Relaxed structures from a DFT study of Rh on W's site in WO3 (P21/c)

They can include metastable forms and reference structures, such as a clean host or a free molecule. Learned potentials proposed many of the starting structures, and made any amorphous part.

A periodic cell (O48RhW15, charge -3), relaxed in r2SCAN with forces of up to 0.16 eV/Å left:
64
Lattice="0 -10.3897 0 10.5708 0 0.0118 5.0934 -5.1948 7.7434" pbc="T T T"
O 4.041 -6.767 0.021
O 9.182 -6.765 0.021
O 3.959 -1.635 0.028
O 9.268 -1.646 0.027
O 2.466 -10.621 1.723
O 7.692 -10.591 1.657
O 10.312 -10.271 1.698
O 5.06 -10.19 1.685
W 6.567 -9.133 1.655
O 2.416 -5.383 1.657
O 10.317 -4.997 1.688
W 1.278 -3.94 1.654
Rh 1.285 -9.088 1.807
O 7.673 -5.397 1.808
O 5.029 -4.991 1.805
W 6.562 -3.88 1.775
O 2.821 -7.942 2.098
O 10.66 -7.584 2.078
O 5.433 -2.385 2.146
W 3.845 -11.685 2.169
W 9.274 -11.66 2.157
O 8.045 -8.007 2.177
O 5.469 -7.598 2.188
W 3.94 -6.55 2.194
W 9.218 -6.532 2.185
O 2.773 -2.831 2.191
O 8.069 -2.792 2.154
O 10.732 -2.452 2.201
O 6.515 -9.445 3.833
O 11.803 -9.321 3.835
O 11.792 -4.272 3.843
O 3.898 -11.358 3.922
O 9.151 -11.362 3.908
O 3.829 -6.207 3.942
O 9.226 -6.211 3.937
O 6.511 -4.129 3.951
O 12.837 -12.769 5.519
W 6.457 -8.999 5.534
O 4.883 -8.058 5.54
O 7.565 -7.575 5.528
W 11.738 -3.81 5.54
O 4.837 -13.219 5.605
O 10.17 -13.25 5.552
O 7.579 -12.716 5.612
W 11.743 -9.036 5.575
O 10.163 -8.064 5.617
O 12.827 -7.571 5.637
W 6.451 -14.188 5.752
W 9.108 -11.615 6.04
W 14.442 -11.624 6.04
O 10.67 -10.646 5.977
O 13.257 -10.192 5.997
W 14.401 -6.423 6.049
O 5.36 -5.464 6.019
O 8.018 -5.021 6.014
O 5.383 -10.614 6.068
O 7.992 -10.158 6.058
W 9.162 -6.425 6.053
O 10.686 -5.435 6.08
O 13.267 -4.981 6.069
O 6.42 -14.041 7.609
O 11.69 -13.935 7.675
O 11.678 -8.853 7.741
O 6.4 -8.746 7.674

A periodic cell (O48RhW15, charge -1, atomic moments summing to 1.8 μB), relaxed in r2SCAN with forces of up to 0.36 eV/Å left:
64
Lattice="0 -10.3897 0 10.5708 0 0.0118 5.0934 -5.1948 7.7434" pbc="T T T"
O 4.017 -6.792 0.04
O 9.215 -6.798 0.042
O 3.963 -1.65 0.023
O 9.265 -1.638 0.03
O 1.328 -8.767 0.053
O 2.436 -10.625 1.711
O 7.711 -10.568 1.675
O 5.054 -10.2 1.682
O 10.312 -10.243 1.729
W 6.551 -9.147 1.657
O 2.43 -5.375 1.671
O 7.693 -5.347 1.709
O 5.05 -4.983 1.718
O 10.321 -5.011 1.686
W 1.262 -3.958 1.655
W 6.553 -3.882 1.651
Rh 1.287 -9.092 1.799
O 8.054 -2.766 2.133
O 5.433 -2.384 2.13
W 3.85 -11.712 2.184
W 9.268 -11.691 2.186
O 8.026 -7.971 2.197
O 2.821 -7.947 2.188
O 5.465 -7.588 2.184
O 10.665 -7.585 2.179
W 3.951 -6.541 2.211
W 9.193 -6.539 2.214
O 2.773 -2.823 2.196
O 10.726 -2.447 2.203
O 6.5 -9.442 3.834
O 11.803 -9.397 3.811
O 11.785 -4.265 3.845
O 6.509 -4.193 3.849
O 3.904 -11.385 3.923
O 9.14 -11.389 3.928
O 3.9 -6.145 3.938
O 9.156 -6.143 3.939
O 12.875 -12.8 5.534
W 6.45 -9.006 5.533
W 11.753 -9.009 5.533
O 4.9 -8.027 5.547
O 7.585 -7.598 5.533
W 11.734 -3.813 5.538
O 4.91 -13.236 5.633
O 10.182 -13.229 5.557
O 7.577 -12.797 5.625
O 10.187 -8.027 5.556
O 12.871 -7.588 5.557
W 6.468 -3.842 5.555
O 10.654 -10.611 6.011
O 13.242 -10.212 6.014
W 9.134 -11.606 6.067
W 14.425 -11.622 6.072
O 5.358 -10.609 6.068
O 7.963 -10.209 6.053
W 9.143 -6.429 6.064
W 14.421 -6.409 6.071
O 5.375 -5.41 6.087
O 10.646 -5.417 6.076
O 7.955 -5.018 6.079
O 13.248 -5.016 6.068
O 11.691 -13.949 7.681
O 6.402 -8.762 7.679
O 11.679 -8.778 7.65

A periodic cell (O48RhW15, charge +1, atomic moments summing to 1.8 μB), relaxed in r2SCAN with forces of up to 0.25 eV/Å left:
64
Lattice="0 -10.3897 0 10.5708 0 0.0118 5.0934 -5.1948 7.7434" pbc="T T T"
O 1.346 -8.735 0.07
O 3.956 -6.808 0.057
O 9.27 -6.811 0.071
O 4.012 -1.638 0.051
O 9.223 -1.615 0.057
O 2.421 -10.6 1.587
O 10.324 -10.172 1.641
W 6.534 -4.015 1.635
O 7.721 -10.546 1.705
O 5.003 -10.171 1.673
W 6.527 -9.135 1.665
O 7.7 -5.395 1.677
O 2.427 -5.343 1.712
O 5.012 -4.986 1.672
O 10.304 -4.965 1.696
W 1.239 -3.954 1.654
Rh 1.246 -9.107 1.818
O 10.761 -2.314 2.138
W 4.007 -11.792 2.214
W 9.159 -11.798 2.204
O 2.812 -8.002 2.21
O 8.073 -7.981 2.196
O 5.477 -7.556 2.162
O 10.755 -7.541 2.224
W 3.912 -6.577 2.207
W 9.217 -6.571 2.221
O 8.073 -2.829 2.202
O 2.781 -2.736 2.176
O 5.521 -2.387 2.194
O 11.782 -9.467 3.808
O 6.478 -9.407 3.816
O 6.49 -4.253 3.806
O 11.765 -4.185 3.815
O 3.922 -11.379 3.916
O 9.149 -11.383 3.911
O 3.897 -6.165 3.92
O 9.147 -6.145 3.93
W 6.448 -8.994 5.526
W 11.746 -9.019 5.533
O 7.6 -7.603 5.545
O 12.88 -7.621 5.536
W 6.463 -3.848 5.505
W 11.733 -3.793 5.528
O 4.93 -13.229 5.618
O 10.19 -13.204 5.577
O 7.587 -12.824 5.566
O 12.893 -12.802 5.553
O 4.906 -8.006 5.575
O 10.207 -8.013 5.558
O 7.938 -10.224 6.039
O 13.232 -10.233 6.046
O 13.222 -5.032 6.038
W 9.118 -11.607 6.089
W 14.431 -11.616 6.102
O 5.351 -10.593 6.059
O 10.625 -10.597 6.056
W 9.142 -6.42 6.086
W 14.41 -6.406 6.091
O 5.35 -5.391 6.094
O 10.629 -5.392 6.056
O 7.931 -5.026 6.097
O 11.694 -13.956 7.7
O 6.409 -8.766 7.689
O 11.694 -8.782 7.675

A periodic cell (O48RhW15, charge +3), relaxed in r2SCAN with forces of up to 0.36 eV/Å left:
64
Lattice="0 -10.3897 0 10.5708 0 0.0118 5.0934 -5.1948 7.7434" pbc="T T T"
O 1.341 -8.734 0.044
O 3.91 -6.826 0.066
O 9.303 -6.808 0.105
O 3.944 -1.555 0.095
O 9.199 -1.603 0.077
O 5.008 -4.984 1.646
O 7.687 -10.599 1.731
O 4.987 -10.153 1.705
O 10.278 -10.12 1.674
W 6.538 -9.172 1.666
O 2.441 -5.362 1.746
O 10.324 -5.003 1.718
W 1.27 -3.977 1.664
W 6.453 -3.931 1.673
O 2.325 -10.516 1.776
Rh 1.187 -9.083 1.768
O 7.665 -5.404 1.753
O 5.508 -7.546 2.128
O 10.774 -2.319 2.103
W 9.161 -11.822 2.208
W 3.931 -11.74 2.223
O 2.795 -8.016 2.206
O 8.126 -8.026 2.188
O 10.799 -7.59 2.18
W 3.936 -6.606 2.211
W 9.092 -6.478 2.197
O 8.083 -2.854 2.244
O 2.781 -2.744 2.175
O 5.481 -2.357 2.183
O 6.466 -9.374 3.815
O 11.708 -9.436 3.839
O 6.429 -4.253 3.81
O 11.749 -4.155 3.814
O 3.88 -11.365 3.936
O 9.197 -11.38 3.914
O 3.94 -6.201 3.919
O 9.176 -6.188 3.924
O 7.603 -12.836 5.531
W 6.464 -8.997 5.529
O 12.912 -7.653 5.524
W 6.46 -3.846 5.5
W 11.735 -3.794 5.533
O 4.935 -13.203 5.633
O 10.204 -13.182 5.603
O 12.916 -12.823 5.582
W 11.743 -9.021 5.55
O 4.932 -7.977 5.615
O 10.214 -7.991 5.649
O 7.624 -7.614 5.561
O 7.909 -10.25 6.016
O 13.195 -5.068 6.009
W 9.119 -11.614 6.098
W 14.427 -11.617 6.124
O 5.322 -10.569 6.054
O 10.595 -10.57 6.114
O 13.191 -10.268 6.08
W 9.139 -6.423 6.114
W 14.406 -6.417 6.104
O 5.33 -5.367 6.136
O 10.603 -5.37 6.062
O 7.9 -5.045 6.055
O 11.719 -14.001 7.699
O 6.433 -8.81 7.693
O 11.721 -8.762 7.715

A periodic cell (O48RhW15, charge +3, atomic moments summing to 1.9 μB), relaxed in r2SCAN with forces of up to 0.39 eV/Å left:
64
Lattice="0 -10.3897 0 10.5708 0 0.0118 5.0934 -5.1948 7.7434" pbc="T T T"
O 9.141 -1.579 0.018
O 9.407 -6.84 0.071
O 4.002 -1.54 0.105
O 6.684 -3.416 0.199
O 10.198 -9.99 1.48
Rh 1.092 -8.967 1.636
O 7.661 -5.46 1.621
W 1.216 -3.928 1.64
O 7.652 -10.597 1.715
O 4.945 -10.187 1.722
W 6.473 -9.147 1.651
O 2.386 -5.376 1.705
O 4.993 -4.95 1.73
O 10.278 -4.947 1.736
O 5.436 -7.552 2.048
O 10.777 -2.26 2.005
O 2.16 -10.651 2.088
O 2.77 -8.055 2.06
O 8.1 -8.007 2.106
W 3.827 -6.602 2.138
W 6.523 -4.143 2.109
O 2.865 -2.795 2.097
W 9.113 -1.433 2.13
W 4.101 -11.873 2.24
W 9.169 -6.555 2.205
O 10.813 -7.474 2.335
O 8.157 -2.911 2.321
O 5.626 -2.389 2.358
O 12.228 -10.199 3.213
O 9.233 -11.309 3.814
O 6.458 -9.295 3.785
O 11.775 -4.07 3.78
O 3.895 -11.426 3.924
O 3.847 -6.252 3.858
O 9.085 -6.199 3.917
O 6.532 -4.397 3.898
O 7.601 -12.761 5.444
O 4.935 -13.221 5.539
O 10.172 -13.149 5.538
W 6.41 -8.943 5.507
O 12.808 -7.646 5.521
W 11.704 -3.748 5.506
O 12.873 -12.761 5.634
O 4.861 -7.984 5.571
O 7.57 -7.544 5.606
O 10.218 -8.041 5.696
W 6.597 -14.207 5.751
O 10.693 -10.514 5.925
O 7.95 -10.164 5.92
O 13.17 -5.029 5.943
W 9.149 -11.512 5.976
O 5.346 -10.574 5.988
W 14.386 -6.366 6.04
O 10.577 -5.371 5.97
W 14.524 -11.722 6.083
W 9.22 -6.546 6.093
O 5.298 -5.358 6.107
O 7.929 -4.989 6.102
O 13.246 -10.207 6.153
W 11.875 -8.993 6.223
O 6.401 -13.715 7.627
O 11.637 -14.035 7.675
O 9.06 -11.875 7.691
O 6.392 -8.823 7.66

A periodic cell (O48RhW15, charge +3, atomic moments summing to 3.6 μB), relaxed in r2SCAN with forces of up to 0.39 eV/Å left:
64
Lattice="0 -10.3897 0 10.5708 0 0.0118 5.0934 -5.1948 7.7434" pbc="T T T"
O 9.145 -1.576 0.023
O 9.407 -6.841 0.07
O 4.003 -1.544 0.104
O 6.684 -3.417 0.2
O 10.208 -9.993 1.484
Rh 1.096 -8.956 1.635
O 7.66 -5.46 1.621
W 1.213 -3.926 1.641
O 7.654 -10.596 1.718
O 4.948 -10.191 1.719
W 6.472 -9.147 1.651
O 2.385 -5.377 1.706
O 4.992 -4.95 1.731
O 10.277 -4.948 1.733
O 5.433 -7.554 2.046
O 10.777 -2.264 2.012
O 2.17 -10.647 2.067
O 2.77 -8.056 2.059
O 8.098 -8.007 2.106
W 3.828 -6.596 2.138
W 6.523 -4.142 2.113
O 2.865 -2.8 2.098
W 9.112 -1.433 2.134
W 4.099 -11.875 2.238
W 9.167 -6.554 2.204
O 10.814 -7.473 2.342
O 8.156 -2.91 2.322
O 5.624 -2.39 2.359
O 12.231 -10.2 3.194
O 9.231 -11.307 3.816
O 6.456 -9.295 3.785
O 11.774 -4.073 3.781
O 3.892 -11.426 3.921
O 3.847 -6.253 3.858
O 9.085 -6.198 3.915
O 6.533 -4.397 3.9
O 7.602 -12.761 5.442
O 4.935 -13.22 5.535
O 10.172 -13.149 5.539
W 6.409 -8.944 5.507
O 12.81 -7.645 5.525
W 11.703 -3.749 5.506
O 12.873 -12.762 5.634
O 4.861 -7.984 5.573
O 7.57 -7.545 5.604
O 10.22 -8.042 5.694
W 6.598 -14.205 5.758
O 10.692 -10.514 5.928
O 7.949 -10.164 5.92
O 13.17 -5.029 5.945
W 9.148 -11.512 5.976
O 5.345 -10.575 5.987
W 14.386 -6.366 6.043
O 10.577 -5.372 5.97
W 14.524 -11.723 6.082
W 9.22 -6.547 6.092
O 5.299 -5.359 6.106
O 7.93 -4.99 6.105
O 13.245 -10.208 6.151
W 11.875 -8.993 6.224
O 6.396 -13.702 7.625
O 11.639 -14.036 7.675
O 9.058 -11.875 7.691
O 6.391 -8.821 7.661

A periodic cell (O48RhW15, charge -2, atomic moments summing to 0.9 μB), relaxed in r2SCAN with forces of up to 0.18 eV/Å left:
64
Lattice="0 -10.3897 0 10.5708 0 0.0118 5.0934 -5.1948 7.7434" pbc="T T T"
O 4.048 -6.772 0.041
O 9.178 -6.76 0.018
O 3.972 -1.644 0.021
O 9.277 -1.634 0.04
O 2.459 -10.639 1.683
O 7.705 -10.58 1.669
O 5.061 -10.194 1.693
W 6.565 -9.138 1.659
O 2.41 -5.395 1.667
O 10.307 -4.987 1.694
W 1.277 -3.95 1.659
W 6.55 -3.879 1.706
O 10.311 -10.251 1.75
Rh 1.279 -9.09 1.778
O 7.669 -5.372 1.779
O 5.027 -4.988 1.781
O 2.821 -7.96 2.129
O 10.665 -7.567 2.075
O 8.065 -2.781 2.138
O 5.439 -2.391 2.13
W 3.839 -11.691 2.164
W 9.265 -11.681 2.187
O 8.039 -7.988 2.175
O 5.468 -7.594 2.196
W 3.945 -6.548 2.206
W 9.212 -6.53 2.186
O 2.778 -2.839 2.187
O 10.73 -2.445 2.212
O 6.515 -9.44 3.839
O 11.808 -9.342 3.808
O 11.789 -4.267 3.848
O 3.893 -11.373 3.913
O 9.127 -11.387 3.933
O 3.853 -6.188 3.943
O 9.207 -6.198 3.932
O 6.514 -4.143 3.924
O 12.846 -12.779 5.526
W 6.452 -8.999 5.539
W 11.756 -9.026 5.544
O 4.89 -8.04 5.549
O 7.575 -7.588 5.537
W 11.733 -3.809 5.544
O 4.863 -13.228 5.615
O 10.169 -13.242 5.561
O 10.177 -8.055 5.585
O 12.844 -7.572 5.608
O 7.573 -12.757 5.664
W 6.461 -3.818 5.667
W 14.437 -11.625 6.042
O 10.671 -10.631 5.982
O 13.254 -10.193 5.98
O 7.999 -5.026 6.021
W 9.129 -11.604 6.064
O 5.373 -10.612 6.062
O 7.984 -10.182 6.068
W 9.164 -6.433 6.051
W 14.405 -6.415 6.071
O 5.369 -5.44 6.053
O 10.678 -5.43 6.077
O 13.265 -4.99 6.077
O 6.403 -14.007 7.682
O 11.686 -13.942 7.681
O 6.398 -8.755 7.681
O 11.673 -8.83 7.693

A periodic cell (O48RhW15, atomic moments summing to 2.7 μB), relaxed in r2SCAN with forces of up to 0.27 eV/Å left:
64
Lattice="0 -10.3897 0 10.5708 0 0.0118 5.0934 -5.1948 7.7434" pbc="T T T"
O 1.318 -8.766 0.049
O 3.976 -1.635 0.036
O 9.256 -1.625 0.042
O 4.004 -6.798 0.053
O 9.244 -6.795 0.056
O 2.418 -10.598 1.703
O 7.712 -10.564 1.679
O 5.031 -10.18 1.68
O 10.295 -10.185 1.703
W 6.542 -9.156 1.659
O 2.427 -5.375 1.683
O 7.702 -5.362 1.718
O 5.034 -4.985 1.713
O 10.314 -4.981 1.698
W 1.261 -3.97 1.652
W 6.529 -3.923 1.657
Rh 1.252 -9.12 1.8
O 5.465 -2.372 2.139
W 3.892 -11.736 2.19
W 9.229 -11.745 2.197
O 2.808 -7.982 2.178
O 8.065 -7.983 2.19
O 5.477 -7.572 2.185
O 10.728 -7.561 2.183
W 3.94 -6.567 2.207
W 9.191 -6.547 2.212
O 2.788 -2.801 2.181
O 8.072 -2.787 2.152
O 10.763 -2.368 2.171
O 6.496 -9.429 3.822
O 11.787 -9.422 3.814
O 6.504 -4.205 3.836
O 11.779 -4.225 3.828
O 3.906 -11.384 3.915
O 9.137 -11.391 3.92
O 3.888 -6.164 3.924
O 9.161 -6.151 3.93
O 12.885 -12.803 5.545
W 6.449 -8.999 5.524
W 11.755 -9.02 5.534
O 7.597 -7.605 5.537
W 6.47 -3.847 5.542
W 11.73 -3.801 5.531
O 4.917 -13.23 5.625
O 10.185 -13.217 5.562
O 7.583 -12.808 5.616
O 4.907 -8.015 5.553
O 10.199 -8.02 5.568
O 12.88 -7.608 5.556
O 10.64 -10.605 6.025
O 13.235 -10.227 6.023
W 9.124 -11.605 6.08
W 14.434 -11.624 6.085
O 5.354 -10.598 6.058
O 7.951 -10.217 6.053
W 9.148 -6.431 6.071
W 14.411 -6.406 6.079
O 5.359 -5.401 6.084
O 10.638 -5.403 6.066
O 7.943 -5.03 6.075
O 13.232 -5.026 6.057
O 11.689 -13.951 7.69
O 6.409 -8.769 7.683
O 11.683 -8.789 7.671

A periodic cell (O48RhW15, charge +2, atomic moments summing to 0.9 μB), relaxed in r2SCAN with forces of up to 0.28 eV/Å left:
64
Lattice="0 -10.3897 0 10.5708 0 0.0118 5.0934 -5.1948 7.7434" pbc="T T T"
O 1.383 -8.76 0.05
O 3.927 -6.812 0.058
O 9.297 -6.816 0.077
O 3.962 -1.586 0.086
O 9.195 -1.618 0.052
O 10.31 -10.171 1.599
O 5.029 -4.982 1.64
W 6.523 -4 1.645
O 7.717 -10.559 1.724
O 5.003 -10.171 1.678
W 6.516 -9.137 1.665
O 7.699 -5.412 1.697
O 2.445 -5.338 1.729
O 10.323 -4.991 1.695
W 1.253 -3.949 1.653
O 2.382 -10.532 1.756
Rh 1.23 -9.106 1.811
O 5.495 -7.548 2.131
O 10.774 -2.305 2.101
W 4.012 -11.798 2.215
W 9.139 -11.805 2.205
O 2.808 -7.991 2.227
O 8.105 -7.998 2.189
O 10.781 -7.583 2.163
W 3.913 -6.574 2.204
W 9.165 -6.531 2.192
O 8.083 -2.85 2.225
O 2.795 -2.746 2.169
O 5.526 -2.38 2.2
O 11.712 -9.458 3.821
O 6.469 -9.391 3.806
O 6.465 -4.277 3.794
O 11.748 -4.161 3.805
O 3.912 -11.372 3.918
O 9.183 -11.378 3.905
O 3.933 -6.168 3.912
O 9.194 -6.182 3.911
O 7.593 -12.833 5.537
W 6.456 -8.987 5.514
W 11.746 -9.022 5.542
O 7.616 -7.602 5.538
O 12.893 -7.641 5.507
W 6.463 -3.852 5.481
W 11.732 -3.788 5.522
O 4.934 -13.218 5.613
O 10.19 -13.198 5.593
O 12.903 -12.809 5.562
O 4.919 -7.992 5.584
O 10.205 -8.008 5.622
O 5.34 -10.58 6.049
O 7.927 -10.234 6.019
O 13.204 -5.051 6.009
W 9.116 -11.606 6.09
W 14.436 -11.616 6.096
O 10.614 -10.587 6.085
O 13.216 -10.248 6.051
W 9.145 -6.425 6.102
W 14.408 -6.406 6.086
O 5.336 -5.369 6.129
O 10.616 -5.386 6.061
O 7.921 -5.035 6.067
O 11.71 -13.979 7.697
O 6.427 -8.78 7.685
O 11.73 -8.772 7.693

A periodic cell (O120RhW39, charge -3), relaxed in r2SCAN:
160
Lattice="5.0934 -10.3897 7.7434 -10.3788 -5.1948 -7.7494 5.4774 -10.3897 -7.7316" pbc="T T T"
Rh -3.61 -14.276 -13.645
O -1.026 -16.577 -11.555
O -3.672 -14.517 -11.622
O -6.304 -11.372 -11.547
O 0.002 -18.399 -9.891
O -2.606 -17.966 -9.937
W -3.74 -14.185 -9.895
W 1.532 -14.183 -9.933
O -5.282 -13.202 -9.852
O -0.009 -13.206 -9.9
O -2.608 -12.763 -9.837
W -1.057 -21.97 -9.408
O -2.225 -20.551 -9.436
W -1.064 -16.784 -9.419
O -4.802 -15.802 -9.442
O 0.472 -15.805 -9.438
O -2.208 -15.367 -9.429
W -6.351 -11.587 -9.409
W -1.062 -11.578 -9.4
O -4.811 -10.601 -9.424
O -7.502 -10.173 -9.433
O -2.201 -10.166 -9.438
O 1.522 -19.143 -7.778
O 1.498 -13.966 -7.792
O -3.771 -8.751 -7.801
O -1.156 -22.347 -7.695
O -1.131 -17.166 -7.703
O -3.781 -14.01 -7.669
O -6.423 -11.983 -7.695
O -1.127 -11.958 -7.685
O 4.14 -12.006 -7.691
O -6.407 -6.824 -7.699
W 1.46 -19.545 -6.065
O 5.195 -15.382 -6.055
W 1.518 -14.258 -6.053
O -5.365 -10.168 -6.07
W -3.896 -9.071 -6.07
W 1.459 -9.138 -6.073
O 2.608 -20.961 -6.034
O -0.074 -20.543 -6.04
O 2.583 -15.779 -6.028
O -0.074 -15.362 -6.001
O 2.577 -10.58 -6.038
O -2.674 -10.522 -6.001
O 5.205 -10.228 -6.011
O -0.073 -10.134 -6.039
O -7.939 -5.441 -6.018
O -5.327 -4.997 -6.048
O -2.685 -15.765 -5.939
W -3.839 -14.36 -5.919
O 3.034 -23.546 -5.611
O 0.318 -23.141 -5.607
O -2.299 -18.336 -5.583
O 0.388 -17.964 -5.568
O 2.943 -13.178 -5.592
O 0.324 -12.752 -5.591
O 5.626 -12.82 -5.552
W 4.202 -11.632 -5.564
O -7.594 -8.047 -5.552
O 2.954 -7.967 -5.567
O -2.303 -7.939 -5.553
O -4.913 -7.581 -5.595
O 0.369 -7.549 -5.57
W -6.58 -6.509 -5.569
W -1.144 -22.141 -5.537
O 2.98 -18.375 -5.541
W -1.102 -16.893 -5.526
W 4.102 -16.93 -5.527
O -2.326 -13.127 -5.512
O -4.942 -12.734 -5.531
W -6.459 -11.736 -5.533
W -1.207 -11.697 -5.524
W -1.152 -6.53 -5.528
O 1.411 -19.795 -3.906
O 1.403 -14.577 -3.897
O 6.674 -14.616 -3.9
O -3.889 -9.391 -3.906
O 1.411 -9.377 -3.915
O -3.88 -4.199 -3.914
O 4.068 -21.771 -3.799
O -1.16 -16.584 -3.795
O 4.071 -16.546 -3.809
O -3.877 -14.516 -3.807
O 4.069 -11.377 -3.812
O -6.526 -11.306 -3.825
O -1.187 -11.313 -3.803
O -1.198 -6.143 -3.808
W 1.35 -19.381 -2.195
W 6.64 -19.373 -2.189
O -0.186 -18.413 -2.173
O 5.092 -18.395 -2.162
O -2.793 -17.965 -2.175
O 2.494 -17.966 -2.18
O 7.766 -17.952 -2.172
W 1.343 -14.181 -2.187
W 6.641 -14.191 -2.195
O -5.513 -13.154 -2.17
O -0.184 -13.189 -2.162
O 5.095 -13.205 -2.158
O 2.494 -12.776 -2.156
W -3.931 -8.981 -2.201
W 1.346 -8.992 -2.201
O -0.187 -7.996 -2.175
O -2.794 -7.565 -2.195
O 2.498 -7.579 -2.166
W 1.354 -3.786 -2.194
O -0.201 -2.824 -2.174
O -2.812 -2.39 -2.18
O -2.765 -12.709 -2.146
W -3.941 -14.12 -1.982
O 5.572 -20.986 -1.681
O 8.161 -20.566 -1.687
W -1.244 -16.776 -1.665
W 4.029 -16.782 -1.657
O -5.026 -15.822 -1.716
O 0.305 -15.805 -1.67
O 5.562 -15.797 -1.674
O -2.359 -15.381 -1.71
O 2.887 -15.372 -1.687
W -1.259 -11.57 -1.67
W 4.034 -11.589 -1.677
O -5.005 -10.583 -1.679
O 0.306 -10.586 -1.7
O 2.893 -10.173 -1.707
O -2.384 -10.14 -1.68
W -1.254 -6.385 -1.667
O 0.28 -5.404 -1.674
O -2.405 -4.981 -1.692
O -3.962 -14.008 -0.128
O 6.606 -19.141 -0.049
O 1.312 -13.957 -0.047
O 6.606 -13.937 -0.046
O 3.978 -11.962 0.045
O -1.271 -11.943 0.049
O 1.318 -8.754 -0.046
O -1.335 -6.808 0.038
O 1.306 -3.559 -0.048
O 3.969 -17.18 0.054
O 2.438 -15.743 1.703
O 7.692 -15.749 1.71
O 5.041 -15.334 1.715
W 1.247 -14.349 1.671
W 6.585 -14.317 1.675
O 2.401 -10.562 1.701
O -0.266 -10.145 1.714
W 1.253 -9.142 1.672
O 2.381 -5.399 1.681
W 1.247 -3.96 1.667
O 4.991 -10.151 1.789
O 2.794 -13.172 2.168
O 0.214 -12.756 2.174
O 5.461 -12.741 2.186
W -1.347 -11.766 2.2
W 3.927 -11.752 2.217
O 2.776 -7.967 2.2
O 0.163 -7.559 2.167
O 6.511 -14.576 3.84
O 1.216 -9.386 3.831
O 3.838 -11.386 3.935
W 3.84 -11.589 6.07
